Formula  Space group  System  Functional  Remark  Result  experiment
Y4Ga2N  I4/mmm  -  PET-MAD-S 1.6 (machine-learned potential)  -  lowest Γ-point phonon frequency excluding acoustic modes (imaginary reported as negative) 79.50 cm^-1  -
MgScAu2  Fm-3m  -  SevenNet-l3i5 (machine-learned potential)  -  E_form -0.76 eV atom⁻¹  -
GeSiC  P3m1  uniaxial strain ε = -1% along [0001]  MACE-MPA-0 (machine-learned potential)  without LO-TO splitting  highest phonon wavenumber at q = 0 (without LO–TO splitting) 649 cm^-1  -
Ga2AlPTe3  Cm  -  r2SCAN meta-GGA  -  a-axis lattice constant 13.59 Å; b 4.077 Å; c lattice constant 7.144 Å; ρ_calc 4.926 g cm⁻³; average nearest-neighbour interatomic distance 2.495 Å; ∠(a, c) of the conventional cell 98.88 deg  -
In4N3As  Pmm2  -  PET-OMAD-S (machine-learned potential)  -  E_form 0.06 eV atom⁻¹  -
MnNiPtAl  F-43m  -  MACE-MPA-0 (machine-learned potential)  without LO-TO splitting  highest phonon wavenumber at q = 0 (without LO–TO splitting) 285 cm^-1  -
Cd4MgZnSe5Te  Cm  -  HSE06 hybrid DFT  -  average volume per atom 28.6 Å³/atom  -
Ti3SSe3Te2  P3m1  -  BEEF-vdW  -  average volume per atom 24.9 Å³/atom  -
SrZnPdGe2  I-4m2  -  r2SCAN meta-GGA  -  density of states N(E) averaged over approximately EF ± 0.2 eV 0.317 states/eV per atom; ħω_p (directional average) 5.163 eV; Drude plasma frequency for light polarized in the basal plane 4.883 eV; intraband plasma energy for polarisation parallel to the c axis 5.681 eV; ρ × λ (directional average) 15.15 10⁻¹⁶ Ω m²; ρ0λ within the basal plane 16.86 10⁻¹⁶ Ω m²  -
Rb2Li2OBr2  I4/mmm  -  BLYP+D3  without LO-TO splitting  highest phonon wavenumber at q = 0 (without LO–TO splitting) 403 cm^-1  -
TaIrSn  F-43m  -  r2SCAN meta-GGA  -  E_form -0.62 eV atom⁻¹  -
cinnabar (mercury(II) sulfide)  P3221  -0.8% (11-20) biaxial strain  r2SCAN+D3(BJ)  -  perpendicular strain ε⊥ along the (11-20) normal 0.552 %  -
CsRbAgSb  Ama2  +3% (001) biaxial strain  GW (G0W0 from HSE06)  -  calculated minimum vertical band gap 2.059 eV  -
delafossite copper(I) gallium oxide  R-3m  -  HSE06 hybrid DFT  -  calculated minimum vertical band gap 3.798 eV  CuGaO2 (Pna21): band gap = 1.47 eV (powder, diffuse reflectance absorption edge)
BaZnGa2Al  I-4m2  -  MS-PBEl  -  density of states N(E) averaged over approximately EF ± 0.2 eV 0.342 states/eV per atom  -
3R-copper indium oxide  -  under +3.6% shear between [11-20] and [1-100]  DFT (PBEsol)  -  lowest Γ-point phonon frequency excluding acoustic modes (imaginary reported as negative) 124.7 cm^-1  -
half-Heusler TiPtGe  F-43m  -  HSE06 hybrid DFT  -  calculated energy gap 1.65 eV  -
Cs2AgTlCl6  Fm-3m  -  r2SCAN meta-GGA  -  ρ_calc 4.400 g cm⁻³; average nearest-neighbour interatomic distance 2.856 Å; a-axis lattice constant 10.61 Å; mean bond length at the Cl site for 2-fold coordination 2.652 Å  a = 10.55 Å
Cu2GaS3  Cm  -  r2SCAN meta-GGA  -  density of states N(E) averaged over approximately EF ± 0.4 eV 0.497 states/eV per atom; maximum zone-centre vibrational frequency of the computational cell 365.3 cm^-1  -
Y3InN  Pm-3m  +0.75% (001) biaxial strain  WC  -  density of states N(E) averaged over approximately EF ± 0.2 eV 0.403 states/eV per atom  -
NaGeAs  P3m1  -  PBEsol+D3  -  bulk modulus B0 39 GPa  -
W2Ru  Cmmm  -  DFT (PBEsol)  without LO-TO splitting  highest phonon wavenumber at q = 0 (without LO–TO splitting) 217 cm^-1  -
BaMn2PAs  I4mm  -  SevenNet-0 (machine-learned potential)  -  C44 31.10 GPa; Poisson's ratio νH in the Hill approximation 0.277; longitudinal wave speed cL in a polycrystal 4.060 km/s; transverse elastic wave velocity in the polycrystal 2.253 km/s; Debye temperature from elastic constants 277.1 K  -
TaRhNi2  I-4m2  -  r2SCAN meta-GGA  -  E_form -0.40 eV atom⁻¹  -